First-principles data

## LaAlN2 (space group P4/nmm)
r²SCAN results
cell volume per atom: 13 Å³/atom

## rhombohedral Lu$_6$Zr$_{21}$C$_{26}$ (lutetium zirconium carbide) (space group R$\bar{3}$m)
r²SCAN results
cell volume per atom: 14 Å³/atom

## Nb2WO8 (space group Pmn21)
HSE results
theoretical electronic band gap: 3.5 eV

## tetragonal BaHfTi$_2$N$_4$ (barium hafnium titanium nitride) (space group P4/nmm), (001) surface plane
GGA-PBEsol results
surface energy: 0.6 J m⁻²

## CuTi4Se8 (space group P-3m1)
r2SCAN+rVV10 results
net magnetization: 0.0 Bohr magnetons per atom

## Ag3Ga2Te5 (space group Imm2)
r²SCAN results
theoretical electronic band gap: 0.0 eV

## trigonal La$_3$AsP$_2$ (space group P$\bar{3}$m1)
r2SCAN+rVV10 results
modulus of elasticity in shear: 47 GPa
E: 117 GPa

## tetragonal Cu$_4$TiS$_4$ (copper titanium sulfide) (space group I$\bar{4}$2m)
r2SCAN+rVV10 results
net magnetization: 0.0 Bohr magnetons per atom

## CrB-type NbB (001) (space group Cmcm)
r²SCAN results
surface energy: 3.3 J m⁻²

## monoclinic RhGe (rhodium germanide) (space group P2$_1$/c)
r²SCAN results
ΔE$_f$: -0.5 eV per atom
measured: RhGe (Pnma): formation enthalpy = -113.8 kJ/mol (direct synthesis calorimetry)

## monoclinic Pd$_{14}$IrGe$_5$Te$_6$ (001) (space group Cm), slab: large
BEEF-vdW, on RPBE's structures results
E$_{ads}$(H) from BEEF-vdW: 0.69 eV
E$_{ads}$(S) from BEEF-vdW: 0.56 eV
BEEF-vdW adsorption energy difference (H minus S): 0.14 eV

## triclinic Sr-Pd compound Sr$_{13}$Pd$_2$ (space group P$\bar{1}$)
r2SCAN+rVV10 results
cell volume per atom: 49 Å³/atom

## monoclinic CrAl$_2$Bi$_8$Si$_9$O$_{36}$ (space group Pm)
G0W0 from r2SCAN (with r2SCAN's spin-orbit coupling added) results
theoretical E$_g$^dir (G0W0+SOC): 4.03 eV
theoretical minimum direct gap minus fundamental gap from G0W0 with spin-orbit coupling: 0.00 eV

## tetragonal Ni$_3$Sb (nickel antimonide) (space group I4/mmm)
r²SCAN results
ΔE$_f$: -0.1 eV per atom
measured: Ni3Sb (δ, Pmmn): formation enthalpy = -75.3 kJ/mol

## Na3Ga3SiSe8 (space group P4/nbm)
r²SCAN results
K$_0$: 24 GPa

## rhombohedral Sc$_4$Hf$_3$O$_{12}$ (scandium hafnium oxide) (space group R3)
evGW0 results
theoretical electronic band gap: 7.0 eV